ordered Hf<sub>0.2</sub>Ti<sub>0.8</sub>N (#87) by r2SCAN meta-GGA → calculated bandgap energy 0.00 eV
Ge<sub>2</sub>PBr, two-dimensional crystal by SCAN → calculated bandgap energy 1.34 eV
BN (#187), (0001) biaxial strain, ε<sub>∥</sub> = -2.4%, ε<sub>⊥</sub> = 0 by GW (G0W0 from PBE) → calculated bandgap energy 6.14 eV [experiment: unstrained BN (P-6m2): optical gap = 6.04 eV (deep-UV cryogenic micro-photoluminescence of the exciton)]
ZrMo<sub>2</sub>O<sub>8</sub>, two-dimensional crystal by HSE06@PBE → calculated bandgap energy 5.10 eV